Calculated properties

According to CHGNet 0.3.0 (machine-learned potential), Heusler FeCo2Ge [Fm-3m] (+1% biaxial strain in the (001) plane) has an E<sub>strain</sub> of -0.587 meV per atom and a mean biaxial stress (tension positive) of -0.700 GPa.
According to GGA-PBEsol, trigonal Ni<sub>3</sub>Co<sub>4</sub>Ag [P3m1] has an a of 2.521 Å, a length of lattice vector c of 16.36 Å, a ρ of 9.589 g/cm^3, a mean nearest-neighbor separation of 2.444 Å, a shortest bond length from Ag to its first coordination sphere of 2.521 Å and a longest Ag–neighbour distance in the first coordination sphere of 2.727 Å.
At the PET-MAD-S 1.6 (machine-learned potential) level, monoclinic Si [C2/m] (+3.6% biaxial strain in the (010) plane, other dimensions held) shows a lowest optical phonon frequency at Γ (imaginary shown as negative) of 125.6 1/cm.
At the HSE06 hybrid DFT level, trigonal MgSr<sub>2</sub>S<sub>3</sub> [P-3m1] shows a C<sub>33</sub> of 104.5 GPa, a C<sub>44</sub> of 39.81 GPa, a ν (Hill average) of 0.264, an aggregate compressional wave velocity V<sub>P</sub> of 5.447 km s⁻¹, a v<sub>t</sub> (polycrystal) of 3.086 km s⁻¹ and an elastic Debye temperature θ<sub>D</sub> of 354.7 K.
According to WC, tetragonal Co<sub>6</sub>NiTi [P4/mmm] (P4/mmm order with 67% unlike pairs) has a DOS within ~0.4 eV of E<sub>F</sub> of 1.118 states/eV per atom, a spin polarization near the Fermi level of -62.42 % and a highest spin moment of any atom of 1.418 μ_B.
At the GGA-PBEsol level, cubic Cu<sub>7</sub>Ru [Fm-3m] shows an E<sub>f</sub> of 0.15 eV/atom.
At the HISS+SOC level, orthorhombic HgAg<sub>2</sub>GeS<sub>2</sub>Se<sub>2</sub> [Fmm2] shows a calculated minimum direct energy gap of 1.193 eV.
According to HSE06 hybrid DFT, Cu2CrBr6 [R3] (on the lattice of Cu2CrCl6) has a highest spin moment of any atom of 3.018 μ_B.
According to GAM, tetragonal IrHf [P4/mmm] has a C<sub>13</sub> of 181.0 GPa, a C<sub>33</sub> of 270.9 GPa, a C<sub>44</sub> of 104.8 GPa, a ν (Hill average) of 0.331, an aggregate compressional wave velocity V<sub>P</sub> of 4.097 km s⁻¹ and a v<sub>t</sub> (polycrystal) of 2.059 km s⁻¹.
According to r2SCAN meta-GGA, La2NiSnO6 [P4/mmm] (at 4.5 GPa) has a cell volume per atom of 12.5 Å^3/atom.
According to LAK, hexagonal WFeP<sub>2</sub> [P-6m2] (remark: doubtful: the average over energy may be far from the value at the Fermi level itself, and can even change the other way) has a DOS within ~0.4 eV of E<sub>F</sub> of 0.568 states/eV per atom.
According to DFT-LDA, RbAgSiBr6 [P312] has an electron effective mass of 0.64 m0.
At the HSE06 hybrid DFT level, vacancy-ordered double perovskite Rb<sub>2</sub>SeBr<sub>6</sub> (+2.4% uniaxial strain along [111], other dimensions held) shows a calculated band-gap energy of 2.72 eV.
At the r2SCAN meta-GGA level, YFe2Al2 [I4/mmm] (no spin) shows a calculated band-gap energy of 0.00 eV.
According to r2SCAN meta-GGA, tetragonal Al<sub>2</sub>Ti<sub>5</sub>W [P-4m2] has a total magnetic moment per atom of 0.27 μ_B/atom.
According to PET-OMat-S (machine-learned potential), rhombohedral AgKCl<sub>3</sub> [R-3c] has an E<sub>f</sub> of -1.21 eV/atom.
At the rMS-RPBEl level, trigonal W<sub>2</sub>ZrS<sub>4</sub>Se<sub>2</sub> [P-3m1] (remark: doubtful: it includes the strain energy of another functional's geometry) shows an E<sub>f</sub> of -0.59 eV/atom.
Experimentally, C22F14 (P21/c) has an optical gap of 1.78 eV (film, spectroscopic ellipsometry). At the ωB97X level, C22F14 [C2/m] shows a calculated minimum direct energy gap of 7.305 eV.
At the HSE06 hybrid DFT level, tetragonal Al<sub>5</sub>Cu<sub>3</sub>NiIr [P4mm] shows a calculated band-gap energy of 0.00 eV.
At the HSE06 hybrid DFT level, monoclinic Bi<sub>2</sub>Sc<sub>4</sub>La<sub>2</sub>S [Cm] shows a DOS within ~0.2 eV of E<sub>F</sub> of 0.697 states/eV per atom.
According to WC, rhombohedral HfZnO<sub>3</sub> [R-3] has an E<sub>f</sub> of -2.76 eV/atom.
At the rev-vdW-DF2 level, triclinic C<sub>36</sub>H<sub>32</sub>O<sub>4</sub> [P-1] (at 2 GPa) shows a calculated band-gap energy of 3.30 eV.
According to MS-PBEl, tetragonal Ni<sub>2</sub>Nb [I4/mmm] has a DOS within ~0.2 eV of E<sub>F</sub> of 0.506 states/eV per atom and a mean Fermi velocity ⟨v<sub>F</sub>⟩ of 3.814 10⁵ m/s.
At the GGA-PBEsol level, orthorhombic PbNb<sub>5</sub> [Cmmm] shows a DOS within ~0.2 eV of E<sub>F</sub> of 0.850 states/eV per atom.
At the HSE06 hybrid DFT level, tetragonal Mg<sub>4</sub>KPAs<sub>2</sub> [P4/mmm] (at 1 GPa) shows a relative change in volume ΔV/V<sub>0</sub> of -3.293 %.
According to GGA-PBEsol, Tl4CdHgTe4 [P2/m] has a ρ of 8.118 g/cm^3, a mean nearest-neighbor separation of 2.900 Å, an a of 7.167 Å, a b lattice parameter of 4.705 Å, a length of lattice vector c of 9.957 Å and a β (conventional cell) of 91.62 degrees.
At the PBEsol+DMFT level, triple perovskite Nb<sub>2</sub>NiBa<sub>3</sub>O<sub>9</sub> (-2.25% uniaxial strain along [11-20]) shows a max. long-lived d moment (PM state) of 1.863 μ_B and a largest instantaneous d-shell moment m<sub>inst</sub> of 1.907 μ_B.
According to r²SCAN+rVV10, trigonal MoHf<sub>4</sub>Se<sub>8</sub>Te<sub>2</sub> [P3m1] has a ρ of 7.451 g/cm^3, a mean nearest-neighbor separation of 2.670 Å, an a of 3.723 Å, a length of lattice vector c of 31.51 Å and a mean bond length between the Mo site and its 6 nearest neighbours of 2.608 Å.
Experimentally, BN (hexagonal (layered), P63/mmc) has a smallest direct gap of 6.42 eV (film, 300 K, photocurrent excitation spectroscopy). At the B3LYP level, r-BN [R3m] (at 1.5 GPa) shows a calculated minimum direct energy gap of 6.483 eV.
At the GGA-PBEsol level, tetragonal PbSn<sub>4</sub>Se<sub>5</sub> [I4/m] shows a cell volume per atom of 26.7 Å^3/atom.
According to r2SCAN meta-GGA, rhombohedral MgPb<sub>4</sub>S<sub>2</sub>Se<sub>3</sub> [R-3m] has a cell volume per atom of 26.5 Å^3/atom.
At the HSE06 hybrid DFT level, monoclinic Al<sub>5</sub>Ag<sub>3</sub> [Cm] (-1% biaxial strain in the (001) plane) shows a calculated band-gap energy of 0.00 eV.